First-principles data

r²SCANh gives MgSr$_{15}$Ge$_{16}$O$_{48}$ [I4mm, tetragonal] (no spin) a computed band gap of 2.02 eV.

hybrid DFT (HSE06) predicts that RbNdZnSe3 [Cmcm] (remark: 4f levels left out) has a computed band gap of 2.88 eV.

DD-RSH-CAM with spin-orbit coupling gives MgCu$_{2}$SiSe$_{4}$ [I-4, tetragonal] a computed band gap of 2.74 eV.

hybrid DFT (HSE06) gives Cu$_{2}$CsSe$_{3}$ [Cmcm, orthorhombic] a computed band gap of 0.00 eV.

HSE06+D3 predicts that BiCaS$_{2}$F [P4/nmm, tetragonal] has a computed band gap of 1.02 eV.

hybrid DFT (HSE06) predicts that Ba$_{2}$SiTe$_{4}$ [P2$_{1}$/m, monoclinic] has a computed band gap of 1.77 eV.

hybrid DFT (HSE06) predicts that SnAl$_{2}$ZnN$_{4}$ [I-42m, tetragonal] has a computed band gap of 2.88 eV.

G0W0 with spin-orbit coupling gives AlCa$_{3}$Sb$_{3}$ [Pnma, orthorhombic] a computed band gap of 0.93 eV. Measurements on it find a band gap of 0.65 eV.

DD-r²SCANH with spin-orbit coupling predicts that Ag2ZnSiSe4 [I-4] has a computed band gap of 2.19 eV.

hybrid DFT (HSE06) gives CdBaAsF [P4/nmm, tetragonal] a computed band gap of 1.65 eV.

DFT (r2SCAN) predicts that CdI2-type HfTe$_{2}$ has a computed band gap of 0.00 eV.

DFT (r2SCAN) gives Hf$_{2}$Y$_{3}$N$_{4}$ [C2/m, monoclinic] a computed band gap of 0.00 eV.

hybrid DFT (HSE06) predicts that MoSeS [P-3m1, trigonal] has a computed band gap of 1.29 eV. In experiments on MoSeS (P3m1), the optical gap is 1.78 eV (film, 1 layer, 0 K, photoluminescence of the neutral exciton).

GW (G0W0 from r²SCAN) gives TiGeO$_{4}$ [Cmmm, orthorhombic] (start: r²SCAN) a computed band gap of 3.19 eV.

DFT (r2SCAN) gives Al$_{6}$Mn [Cmcm, orthorhombic] a computed band gap of 0.00 eV. When it is measured, the band gap is 0 eV (metallic, no gap).

hybrid DFT (HSE06) predicts that Al$_{8}$Sb$_{7}$N [F-43m, cubic] has a computed band gap of 0.00 eV.